fluorite-type tin(IV) oxide | LDA | calculated min. direct gap 1.943 eV [observed: SnO2 (P42/mnm): band gap = 3.6 eV (bulk)]
Ga2Mg3N4 in C2/c, monoclinic | RPBE | calculated min. direct gap 1.508 eV
WSnS5 in C2, monoclinic, +3% shear strain between [010] and [100] | HSE06@PBE (remark: doubtful: the cells may differ in a second way, such as a distortion that only some of them made, so their differences needn't come from the stated change) | calculated min. direct gap 1.139 eV
SnRbF3 in Pm-3m, cubic | PBE | calculated min. direct gap 1.706 eV
antifluorite dicopper selenide | PBEsol0 (remark: doubtful: the run may have ended in a false, metastable or unconverged electronic or spin state) | calculated min. direct gap 0.580 eV [observed: band gap = 1.2 eV (fluorite, 300 K, direct, uncertain)]
Ag4BN2Cl in P4/mmm, tetragonal | PBEsol | calculated min. direct gap 0.190 eV
Hf2LaNaO6 in P4/mmm, tetragonal | PBE0@PBE | calculated min. direct gap 6.297 eV
Hf3ZrS8 in C2/m, +2% uniaxial strain along [001] | HSE06@PBE | calculated min. direct gap 1.789 eV
K2WO4 (potassium orthotungstate) in C2/m, monoclinic | PBE0@PBE | calculated min. direct gap 7.195 eV
zinc blende ZnTe | PBE0@PBE | calculated min. direct gap 2.902 eV [observed: band gap = 2.39 eV (2 K)]
ordered MoS0.5Se0.5Te in P3m1, trigonal, +1.5% biaxial strain in the (0001) plane | HSE06@PBE (remark: doubtful: the step to a band edge, which was taken from another method's bands, may not hold here) | calculated min. direct gap 0.811 eV
GaTe, sheet | r²SCAN | calculated min. direct gap 2.229 eV
vacancy-ordered double perovskite K2PtBr6 in Fm-3m | TPSS | calculated min. direct gap 1.388 eV
Pb6SeTe5 in P-3m1, trigonal, +2% uniaxial strain along [11-20], other dimensions held | PBEsol | calculated min. direct gap 0.590 eV
orthorhombic SiSe2 in Ibam, -0.75% biaxial strain in the (001) plane | r2SCAN+rVV10 | calculated min. direct gap 2.197 eV
ordered W0.5Mo0.5S1.5Se0.5 in P3m1, trigonal | vdW-DF | calculated min. direct gap 1.390 eV
NaKO in F-43m, cubic | GW (G0W0 from PBEsol) | calculated min. direct gap 3.354 eV
ordered Cd0.5Zn0.5GeO3 in R3, rhombohedral, on the lattice of CdZnSn2O6 | HSE06+D3(BJ) | calculated min. direct gap 2.402 eV
PtZrS4 in P2/m, monoclinic, +2.4% uniaxial strain along [010] | GW (G0W0 from PBE) | calculated min. direct gap 1.367 eV
GaSrSiH in P3m1, trigonal | HSE06@PBE | calculated min. direct gap 1.777 eV
ordered CdSe0.5S0.5 in Pmn2_1, orthorhombic | r²SCAN | calculated min. direct gap 1.172 eV
ordered Si0.5Ge0.5 in C2/m, monoclinic, +1.5% biaxial strain in the (100) plane | PBE0@PBE | calculated min. direct gap 1.500 eV
ZnCl2 (zinc(II) chloride) in R-3m, rhombohedral | r2SCAN+D3(BJ)-ATM | calculated min. direct gap 5.105 eV
ordered Sn0.5Ge0.5O in P4/nmm, tetragonal | rev-vdW-DF2 | calculated min. direct gap 1.970 eV